GW (G0W0@HSE06) predicts that LiCuIn2Te4 (I-4, no. 82) (start: HSE06) has a theoretical energy gap of 2.0 eV. r²SCAN gives Zr3Ni3N (Fd-3m, no. 227) a theoretical energy gap of 0.0 eV. HSE06 gives Sr-celsian (SrAl2Si2O8) (C2/c, no. 15) a theoretical energy gap of 6.5 eV. r2SCANh predicts that Lu6MnIn5O18 (Cm, no. 8) has a theoretical energy gap of 2.7 eV. r2SCAN+rVV10 predicts that Hf2TiO6 (Pbcn, no. 60) has a theoretical energy gap of 3.8 eV. HSE06 gives α-Ag3VO4 a theoretical energy gap of 2.0 eV. r²SCAN gives Li24Nb7MoO32 (Cm) a theoretical energy gap of 0.7 eV. HSE06 gives HfTi4N4 (I4/m, no. 87) a theoretical energy gap of 0.0 eV. HSE06 predicts that Sr3MoO6 (R-3, no. 148) has a theoretical energy gap of 3.8 eV. HSE06 predicts that PbCuPdSe3 (P2_12_12_1, no. 19) has a theoretical energy gap of 0.0 eV. HSE06 predicts that MgCdTe2 (P-4m2, no. 115) has a theoretical energy gap of 2.3 eV. DD-RSH-CAM with spin-orbit coupling predicts that BaSrV4N8 (P-31m, no. 162) has a theoretical energy gap of 2.6 eV. DD-RSH-CAM with spin-orbit coupling predicts that Ruddlesden-Popper Ba2ZrO4 (I4/mmm, no. 139) has a theoretical energy gap of 5.9 eV. When MgSe (zinc blende, F-43m) is measured, the band gap is 4.05 eV (300 K). GW (G0W0@r2SCAN) predicts that wurtzite MgSe (P63mc) (start: r²SCAN) has a theoretical energy gap of 4.6 eV. Experimentally, Cu2CdSnSe4 (I-42m) has a band gap of 0.89 eV. GGA-PBEsol predicts that stannite Cu2CdSnSe4 (I-42m, no. 121) has a theoretical energy gap of 0.0 eV. G0W0 with spin-orbit coupling gives KGaGeS4 (P2_1, no. 4) a theoretical energy gap of 4.5 eV. r2SCAN+rVV10 gives TlF (Pbcm) a theoretical energy gap of 3.1 eV. When FeCo (phase not stated) is measured, the band gap is 0 eV (metallic, no gap). r²SCAN gives FeCo (Fd-3m, no. 227) a theoretical energy gap of 0.0 eV. r²SCAN predicts that CuSe6Cl2 (P-1) has a theoretical energy gap of 0.6 eV. DD-RSH-CAM with spin-orbit coupling gives Cd2AuAlSe4 (I-42m, no. 121) a theoretical energy gap of 1.6 eV. HSE06 gives SrYGa3O7 (Cmm2) a theoretical energy gap of 5.0 eV. GGA-PBEsol gives Ba3Sn5 (Cmcm, no. 63) a theoretical energy gap of 0.0 eV. HSE06 predicts that CuAlSiSe4 (I-4, no. 82) has a theoretical energy gap of 3.1 eV. HSE06 predicts that BaSr(O2)2 (Cmmm, no. 65) has a theoretical energy gap of 4.2 eV. r2SCAN+rVV10 gives Sr2Cd6Sn3 (P-62m, no. 189) a theoretical energy gap of 0.0 eV. HSE06 predicts that Zn2Ga2O5 (R3m, no. 160) has a theoretical energy gap of 3.0 eV. Experimentally, NaBiO3 (R-3) has a band gap of 2.53 eV. QSGW gives ilmenite NaBiO3 (R-3) a theoretical energy gap of 4.2 eV. r2SCAN+rVV10 gives KCa(CO3)F (P-6m2, no. 187) a theoretical energy gap of 4.9 eV. G0W0 with spin-orbit coupling predicts that Cd3Te2S (Fdd2, no. 43) has a theoretical energy gap of 1.6 eV. When NaInS2 (R-3m) is measured, the band gap is 2.3 eV. GW (G0W0@r2SCAN) predicts that NaInS2 (R-3m, no. 166) (start: r²SCAN) has a theoretical energy gap of 3.3 eV. HSE06 predicts that BaSm5Al3Si9ON20 (P1, no. 1) (remark: 4f levels left out) has a theoretical energy gap of 4.0 eV. HSE06 gives Na3AlTe3 (P2_1/c, no. 14) a theoretical energy gap of 2.9 eV.